Q: What does DFT (PBEsol) give for InAl2N3 (Cc) (-0.75% biaxial strain in the (010) plane)?
A: The hole eff. mass (directional harmonic avg.) is 0.726 m0, the energy relative to the unstrained structure is 1.457 meV/atom and the mean in-plane stress σ$_∥$ (positive = tensile) is -2.491 GPa.

Task: estimate the DFT (PBEsol) result for thallium bismuth ditelluride (R$\bar{3}$m).
Answer: average volume per atom 34.4 Å^3/atom

Task: estimate the HSE06@PBE result for germanium(IV) nitride (P31c).
Answer: calculated min. direct gap 3.733 eV

Task: estimate the DFT (PBE) result for Fe$_2$RhCo (Cmcm) (+3% biaxial strain in (001), no Poisson relaxation).
Answer: mean density of states in a window of roughly ±0.2 eV centred on E$_F$ 0.926 states/eV per atom, spin polarisation of the electronic states near the Fermi level -70.82 %, maximum spin magnetic moment on a single atom 3.023 μ_B and mean in-plane stress σ$_∥$ (positive = tensile) 11.13 GPa

Q: What does MACE-MPA-0 (machine-learned potential) give for HfSi$_4$C$_5$ (I$\bar{4}$)?
A: The average volume per atom is 11.6 Å^3/atom.

Q: What does GW (G0W0@PBEsol) give for lithium nitrate (R3m)?
A: The calculated band gap is 6.24 eV.

Task: estimate the DFT (PBEsol) result for K2PtCl6-type rubidium hexachlorohafnate.
Answer: average volume per atom 28.6 Å^3/atom

Task: estimate the hybrid DFT (HSE06) result for TiSiO4 (Cmmm) (-1% biaxial strain in the (001) plane).
Answer: calculated band gap 2.61 eV

Q: What does SCAN give for 8H-zinc(II) sulfide (+1.6% biaxial strain in (0001), no Poisson relaxation)?
A: The calculated min. direct gap is 2.497 eV.
In experiments on unstrained ZnS (8H, P63mc), the band gap is 3.83 eV.

Q: What does DFT (PBEsol) give for L12 YTl$_3$?
A: The average volume per atom is 25.7 Å^3/atom.
Experimentally, it has a volume of 25.63 Å³/atom (diffraction).

Task: estimate the rev-vdW-DF2 result for lithium niobite (P3m1) (at 6 GPa).
Answer: mean density of states in a window of roughly ±0.4 eV centred on E$_F$ 0.268 states/eV per atom

Q: What does DFT (PBEsol) give for CaPbTi$_2$O$_6$ (P4mm) (-2.4% [110] uniaxial strain) (remark: doubtful)?
A: The m$_e$* is 0.73 m0.